Computed values

Q: What does r2SCAN give for InAgSr (Imm2) (-1.5% biaxial strain in the (001) plane)?
A: The theoretical band gap is 0.00 eV.

Experiment gives SnCa2O4 (Pbam) a volume of 13.02 Å³/atom (diffraction).
Q: What does HSE06 give for SnCa2O4 (Pbam)?
A: The average volume per atom is 13.0 Å³ per atom.

Task: estimate the PBEsol+SOC result for Cu2RhPt (Fm-3m).
Answer: net magnetic moment μ 0.11 Bohr magnetons per atom

Task: estimate the vdW-DF-C09 result for LaAl (Pm-3m) (on the lattice of YAl) (remark: without LO-TO splitting).
Answer: maximum zone-center phonon frequency (no LO-TO splitting) 255 cm⁻¹

Task: estimate the rVV10 result for Zn2SrSi2N (Fmmm).
Answer: N(E) within ~0.4 eV of E_F 0.208 states/eV per atom

Q: What does rev-vdW-DF2 give for SrPdBr6 (R-3m)?
A: The lowest zone-center optical phonon frequency (negative if imaginary) is -49.75 cm⁻¹.

Task: estimate the rev-vdW-DF2 result for LaAgSb (P-6m2).
Answer: enthalpy of formation -0.74 eV per atom

Experimentally, unstrained SiO2 (rutile (stishovite), P42/mnm) has a highest zone-centre phonon of 967 cm⁻¹ (Raman scattering).
Task: estimate the HSE06 result for SiO2 (P6322) (+2.4% uniaxial strain along [0001]) (remark: without LO-TO splitting).
Answer: maximum zone-center phonon frequency (no LO-TO splitting) 1214 cm⁻¹

Task: estimate the PET-OMat-S (machine-learned potential) result for SnZn3O (Pm-3m).
Answer: lowest zone-center optical phonon frequency (negative if imaginary) -121.3 cm⁻¹

Q: What does SevenNet-l3i5 (machine-learned potential) give for GaHf2C (R-3m)?
A: The average volume per atom is 16.5 Å³ per atom.

Task: estimate the r2SCAN result for Pt8Co (I4/mmm).
Answer: polycrystalline transverse sound velocity 2.091 km s⁻¹ and Debye temperature derived from elastic moduli 284.1 K

Q: What does HSE06 give for ordered Hf0.5Zr0.5O2 (I-4m2)?
A: The theoretical lowest direct band-gap energy E_dir is 5.942 eV.

Q: What does r2SCAN give for Ag3SbO4 (P-43n) (+2% uniaxial strain along [110], other dimensions held) (remark: without LO-TO splitting)?
A: The maximum zone-center phonon frequency (no LO-TO splitting) is 680 cm⁻¹.

Task: estimate the HSE06 result for CuScSe2 (P-421m).
Answer: lowest zone-center optical phonon frequency (negative if imaginary) 69.89 cm⁻¹

In experiments on Co2MnSi (Fm-3m), the ordered moment is 3.57 μB (Heusler, for Mn).
Task: estimate the r2SCAN result for L21 Co2MnSi.
Answer: N(E) within ~0.2 eV of E_F 0.279 states/eV per atom, mean magnitude of the group velocity on the Fermi surface 5.636 10⁵ m/s, spin polarization P close to the Fermi level 99.03 % and maximum local spin moment 3.149 μ_B

Q: What does optB86b-vdW give for InGa2Al3As4BiSb (Cm) (remark: doubtful: it includes the strain energy of another functional's geometry)?
A: The enthalpy of formation is -0.20 eV per atom.

Q: What does PET-OMat-S (machine-learned potential) give for BaPdInSn (R3m)?
A: The VRH shear modulus G is 17.92 GPa, the aggregate Young's modulus Y (VRH) is 47.23 GPa, the C11 is 75.65 GPa, the C12 is 40.48 GPa, the C13 is 29.87 GPa and the C33 is 50.32 GPa.

Q: What does MACE-MPA-0 (machine-learned potential) give for BePb2S3 (Immm) (remark: without LO-TO splitting)?
A: The maximum zone-center phonon frequency (no LO-TO splitting) is 279 cm⁻¹.

Task: estimate the LDA result for SnIn4Sb (P4mm).
Answer: N(E) within ~0.2 eV of E_F 0.455 states/eV per atom

Task: estimate the r2SCAN result for YCdRbBr5Cl (P1) (-1% uniaxial strain along [001]).
Answer: average volume per atom 36.9 Å³ per atom

Q: What does PBEsol give for WGe2 (I4/mmm) (-0.75% uniaxial strain along [100])?
A: The average volume per atom is 14.9 Å³ per atom.

Task: estimate the r2SCAN result for Sn2PbSi (I-42d) (-2% uniaxial strain along [110]).
Answer: average strain perpendicular to the loading direction 0.498 %

Q: What does SG4 give for Ga4P2AsSb (P3m1) (+2% uniaxial strain along [1-100], other dimensions held)?
A: The lowest zone-center optical phonon frequency (negative if imaginary) is 39.09 cm⁻¹.

Q: What does LDA give for ScPt2Pb (Fm-3m) (remark: without LO-TO splitting)?
A: The maximum zone-center phonon frequency (no LO-TO splitting) is 180 cm⁻¹.